Simulation summary

Crystal  Space group  Case  Theory  Remark  Highest phonon wavenumber at q = 0 (without LO–TO splitting) [1/cm]  experimental value
orthorhombic cadmium titanate  Cmc2_1  on the lattice of ZnTiO3  GGA-PBEsol  without LO-TO splitting  742  unstrained CdTiO3 (R-3): highest zone-centre phonon 694 cm⁻¹ (powder, Raman spectroscopy)
orthorhombic Al3PAs2  Imm2  -  GGA-PBEsol  without LO-TO splitting  418  -
triclinic Ag2VAsO6  P-1  -  GGA-PBEsol  without LO-TO splitting  933  -
cubic CaGeF6  Fm-3m  -  PET-MAD-S 1.6+D3(BJ) (machine-learned potential)  without LO-TO splitting  671  -
Zn4SeSPo2  I-4  +3% uniaxial strain along [110], other dimensions held  PET-MAD-S 1.6 (machine-learned potential)  without LO-TO splitting  259  -
orthorhombic IrWO5  Amm2  -  r²SCAN  without LO-TO splitting  946  -
tetragonal SrRu2Si2  I4/mmm  -  GGA-PBEsol  without LO-TO splitting  397  -
trigonal SiGe4C  P3m1  -  r²SCAN  without LO-TO splitting  646  -
tetragonal ordered LaOCl0.5Br0.5  P4mm  -  GGA-PBEsol  without LO-TO splitting  455  -
cubic barium fluoride  -  started as C2/m  GGA-PBEsol  without LO-TO splitting  242  highest zone-centre phonon 240.9 cm⁻¹ (fluorite, single crystal, 300 K, Raman spectroscopy)
alpha-VIr  Cmmm  -1.5% uniaxial strain along [100]  SevenNet-l3i5 (machine-learned potential)  doubtful: it relaxed to a cell whose proportions differ from the given one's by over 8%; without LO-TO splitting  265  -
monoclinic AuAgS4  P2/c  -  GGA-PBEsol  without LO-TO splitting  453  -
cubic perovskite BaMoO3  -  +0.5% uniaxial strain along [001]  PET-OMat-S (machine-learned potential)  without LO-TO splitting  474  -
Al5As4Sb  R3m  -  GGA-PBEsol  without LO-TO splitting  379  -
rhombohedral GeSbSe3  R-3  -  DFT-LDA  without LO-TO splitting  314  -
Zn4Sb2IBr  I-4  -  r²SCAN  without LO-TO splitting  243  -
orthorhombic silicon carbide  Imm2  +1.6% biaxial strain in the (100) plane  r²SCAN  without LO-TO splitting  888  unstrained SiC (3-layer polytype, F-43m): highest zone-centre phonon 795 cm⁻¹ (Raman)
tetragonal Pd3Ga2  I4/mmm  -  PET-OMat-S (machine-learned potential)  without LO-TO splitting  186  -
Hf3BN2  Immm  -2.25% biaxial strain in the (001) plane  CHGNet 0.3.0 (machine-learned potential)  without LO-TO splitting  571  -
hexagonal perovskite barium nickelate  -  -2% uniaxial strain along [0001]  HISS+SOC  without LO-TO splitting  711  -
trigonal PbMn2O6  P-31m  -  r²SCAN  not the ground state; without LO-TO splitting  677  -
rock-salt magnesium selenide  -  -4.5% uniaxial strain along [111]  GGA-PBEsol  without LO-TO splitting  203  -
hexagonal Ti2Sn  P6_3/mmc  -  HSE  without LO-TO splitting  294  -
MgCd2Hg2Te5  I-4m2  -  PET-MAD-S 1.6 (machine-learned potential)  without LO-TO splitting  266  -
kesterite-type CZTS  -  -3% uniaxial strain along [001]  r²SCAN  without LO-TO splitting  345  unstrained Cu2ZnSnS4 (I-4): highest zone-centre phonon 352 cm⁻¹ (single crystal, polarised Raman scattering)
tetragonal ordered ZnS0.5Se0.5  P-4m2  +0.8% biaxial strain in the (001) plane  GGA-PBEsol  without LO-TO splitting  310  -
chalcopyrite copper gallium diselenide  -  +0.5% biaxial strain in the (100) plane  PET-OMat-S (machine-learned potential)  without LO-TO splitting  228  unstrained CuGaSe2 (chalcopyrite, I-42d): highest zone-centre phonon 273 cm⁻¹ (single crystal, E mode, Raman)
orthorhombic In2Ga2P3Bi  Cmm2  -  r²SCAN  without LO-TO splitting  317  -
Pb2SeTe  P4/nmm  +1.6% biaxial strain in the (001) plane  r²SCAN  without LO-TO splitting  125  -
tetragonal MgAuZn2  I4/mmm  -  BEEF-vdW  without LO-TO splitting  244  -
Sc2TiN3  Immm  -  r²SCAN  without LO-TO splitting  596  -
tetragonal ordered Sn0.5Ge0.5P  I-42d  -  HSE  without LO-TO splitting  373  -